[DFT-PBEsol] monoclinic NaLi2TaO4 in C2/m (remark: doubtful: the cell and its end members may not have kept one structure): E_mix (ref. Li3TaO4 and Na3TaO4, both C2/m) = 27.41 meV per atom
[DFT-r2SCAN] rhombohedral BaLa2ZrO6 in R3 (remark: without LO-TO splitting): highest phonon wavenumber at q = 0 (without LO–TO splitting) = 598 1/cm
[DFT-r2SCAN] HP-Bi2O3, -1.6% biaxial strain parallel to (0001): strain component in the direction normal to (0001) = 0.321 %
[DFT-PBEsol] La2InS4Cl in C2/m (remark: doubtful): static dielectric constant ε0 = 20.9
[DFT-r2SCAN] tetragonal Cs2CaCdSb2 in P-4m2 (remark: without LO-TO splitting): highest phonon wavenumber at q = 0 (without LO–TO splitting) = 199 1/cm
[LAK] rhombohedral CsAcTeSe in R3m: atomic volume = 44.0 Å³/atom
[SevenNet-l3i5 (machine-learned potential)] tetragonal Ag2ZnSiTe4 in I-42m: atomic volume = 30.8 Å³/atom
[MACE-MPA-0 (machine-learned potential)] TaPd2 in Cmcm (remark: doubtful): heat of formation = -0.47 eV/atom
[DFT (LDA)] rhombohedral YAuSTe in R-3m: hole effective mass (harmonic mean over directions) = 0.521 m_0
[DFT-HSE06] Ta3Cr2 in I4/mmm: density of electronic states g(E) within roughly 0.2 eV on either side of the Fermi level = 0.909 states/eV per atom
[DFT-PBEsol] trigonal RhAuSn2 in P-3m1: bulk modulus = 123 GPa
[DFT-PBEsol] rhombohedral NiSnF6 in R-3, at 10 gigapascals (remark: without LO-TO splitting): highest phonon wavenumber at q = 0 (without LO–TO splitting) = 599 1/cm
[DFT-PBEsol] cassiterite (SnO2): atomic volume = 12.2 Å³/atom [lab value: volume = 11.91 Å³/atom (diffraction)]
[DFT-r2SCAN] tetragonal Li2CdSnS4 in I-42m (remark: without LO-TO splitting): highest phonon wavenumber at q = 0 (without LO–TO splitting) = 373 1/cm
[DFT-PBEsol] orthorhombic ordered In0.5Ga0.5BAs2 in Amm2 (remark: without LO-TO splitting): highest phonon wavenumber at q = 0 (without LO–TO splitting) = 589 1/cm
[PET-OMAD-S+D3(BJ) (machine-learned potential)] monoclinic SiSTe in P21/c: heat of formation = -0.34 eV/atom
[GAM] tetragonal Rb2ZrCl4Br2 in I4/mmm: atomic volume = 32.6 Å³/atom
[PBEsol+D3] zinc-blende HgSe, -2% biaxial strain parallel to (110): energy difference ΔE with respect to the unstrained lattice = 5.024 meV per atom, average in-plane stress (tensile positive) = -1.332 GPa
[r2SCAN+D3(BJ)] Sb2Se2Te in R3m: theoretical direct gap Eg,dir = 0.527 eV
[DFT-r2SCAN] monoclinic Sr2HgO2Cl2 in C2/m: length of lattice vector b = 3.974 Å, lattice constant c = 7.667 Å, crystallographic density Dx = 5.140 g/cc, avg. NN distance rNN = 2.436 Å, lattice angle β of the conventional cell = 121.6 °
[DFT-PBEsol] rhombohedral Mg3Ta2O8 in R-3m (remark: doubtful): hole effective mass (harmonic mean over directions) = 2.427 m_0
[DFT-r2SCAN] monoclinic ordered Cu2Si0.5Ge0.5Te3 in Cm: heat of formation = -0.11 eV/atom
[DFT (LDA)] rhombohedral ordered In0.2Ga0.8As0.6Sb0.4 in R3m: density of electronic states g(E) within roughly 0.2 eV on either side of the Fermi level = 0.033 states/eV per atom
[DFT-HSE06] monoclinic ordered PbSe0.5S0.25Te0.25 in Cm, uniaxial ε_[001] = +2%, ε⊥ = 0: lowest zone-center optical phonon frequency (negative if imaginary) = 21.66 1/cm
[MACE-MPA-0 (machine-learned potential)] hexagonal Hf4ZnC2P in P-6m2: lowest zone-center optical phonon frequency (negative if imaginary) = 56.61 1/cm
[evGW0@PBEsol] orthorhombic Sc2S2Te in Immm, (100) biaxial strain, ε∥ = +4.5%, ε⊥ = 0: theoretical energy gap = 2.24 eV
[r2SCAN+rVV10] orthorhombic InGa3AsBi3 in Amm2, -0.5% biaxial strain parallel to (001): atomic volume = 30.4 Å³/atom
[r2SCAN+SOC] cubic ZrCoNi4 in F-43m, at 2.5 gigapascals: total magnetic moment per atom = 0.42 μ_B/atom
[DFT-HSE06] tetragonal AlB2P2As in I-4m2, (001) biaxial strain, ε∥ = +2%, ε⊥ = 0: theoretical energy gap = 1.45 eV
[r2SCAN+SOC] cubic RbRaF6 in Pm-3, uniaxial ε_[001] = +2%, ε⊥ = 0: density of electronic states g(E) within roughly 0.2 eV on either side of the Fermi level = 1.376 states/eV per atom, energy difference ΔE with respect to the unstrained lattice = 0.921 meV per atom, axial stress under uniaxial loading (tensile positive) = 0.754 GPa
[HSEsol] trigonal BaSr2Mg6N6 in P-31m (remark: doubtful: it includes the strain energy of another functional's geometry): E_mix (ref. SrMg2N2 and BaMg2N2, both P-3m1) = 10.87 meV per atom
[DFT (LDA)] BaMgTe2 in R-3m: single-crystal elastic constant C13 = 32.38 GPa, single-crystal elastic constant C33 = 71.17 GPa, single-crystal elastic constant C44 = 27.50 GPa, Poisson's ratio from the Hill-averaged bulk and shear moduli = 0.293, longitudinal sound velocity vl (polycrystalline) = 3.665 km s⁻¹, S-wave velocity of the polycrystalline material = 1.982 km s⁻¹